A Fe substitutional on Ru in cubic Ru2P in Fm-3m, cubic (1 in 16) was studied in PBEsol, where its unit-cell parameter a equals 5.480 Å, its average nearest-neighbor distance at the 4-coordinate dopant site equals 2.422 Å and its change in average atomic volume equals -0.557 %.
Within r2SCAN, C in Fd-3m is found to have a volume of 5.7 Å3/atom. Measurements on it find a volume of 5.67 Å³/atom (diffraction).
Within rVV10, an orthorhombic ordered Si0.5Ge0.5(010) slab in Pmm2, orthorhombic (21.8 Å film, hydrogen-capped) is found to have a VBM depth below vacuum of 4.58 eV.
Within PBEsol, hcp Ru in P63/mmc, hexagonal is found to have a density of states N(E) averaged over approximately EF ± 0.2 eV of 0.788 states/eV per atom.
A neutral N monovacancy (site 1 of 8) in trigonal ordered In0.375Al0.625N in P3m1, trigonal (48-atom cell, from the pure elements) was studied in MACE-MPA-0 (machine-learned potential), where its defect formation energy equals 3.65 eV.
Within EAM (force field), rhombohedral AlAg in R-3m, rhombohedral (remark: doubtful: it relaxed to a cell whose proportions differ from the given one's by over 8%) is found to have a volume of 16.6 Å3/atom.
Within WC, an Ag substitutional on Mn in rhombohedral MnS in R-3m, rhombohedral (1 in 14) is found to have a M_tot per cell of 4 Bohr magnetons and a largest local magnetic moment (spin contribution) of 4.084 Bohr magnetons.
Within PBE, an Ag substitutional on Ni in tetragonal NiPtHf2Ge2 in P-4m2, tetragonal (1 in 4) is found to have a substitution energy E_sub of 2.37 eV.
Within LAK, a N substitutional on C (site 1 of 2) in 4H-SiC (1 in 16) (remark: doubtful: it includes the strain energy of another functional's geometry) is found to have a substitution energy E_sub of 0.68 eV.
Within PBE+D3(BJ), rhombohedral Sn3Se5S in R3, rhombohedral is found to have a harmonic average of the effective mass of holes over crystal directions of 0.573 m_0.
Within r2SCAN, N substituting for C (site 2 of 6) in HfSi5C6 in Pm (1 in 12) is found to have a substitution energy E_sub of -0.33 eV.
orthorhombic GaAlLi2O4 in C2221, orthorhombic was studied in MACE-MPA-0 (machine-learned potential), where its E_form equals -2.51 eV atom⁻¹.
Within PET-OMat-S (machine-learned potential), a neutral Ga monovacancy (site 1 of 3) in trigonal ordered Ga0.75Al0.25As in P3m1, trigonal (32-atom cell, from the pure elements) is found to have a defect formation energy of 3.03 eV.
A neutral Ca monovacancy (next to 4 C, 6 Ca and 10 Si) in rhombohedral Ca2Si3C in R32, rhombohedral (24-atom cell, from the pure elements) was studied in PBE, where its defect formation energy equals 1.34 eV.
Within rSCAN, a neutral Ge monovacancy (site 1 of 3) in rhombohedral ordered Ge0.375Si0.625 in R3m, rhombohedral (32-atom cell, Ge-rich) (remark: doubtful: it includes the strain energy of another functional's geometry) is found to have a defect formation energy of 2.86 eV.
The (100) surface of VWMoSi6 in Fmm2 (6.7 Å film) was studied in PBEsol, where its work function φ equals 4.31 eV.